First-principles data

compound  space group  case  method  average volume per atom [Å^3/atom]  lab value
Ti  P6/mmm  -0.5% uniaxial strain along [0001]  PET-OMat-S (machine-learned potential)  17.1  unstrained Ti (P63/mmc): volume = 17.64 Å³/atom (diffraction)
RuCoAg2Al6  P3m1, no. 156  (10-10) biaxial strain, ε = -2.4%  r2SCAN+rVV10+SOC  15.2  -
MoCo5  Cmmm, no. 65  -  BEEF-vdW  11.5  -
Na2SnBrI3  I4mm, no. 107  P = 6 GPa  HSE06  33.6  -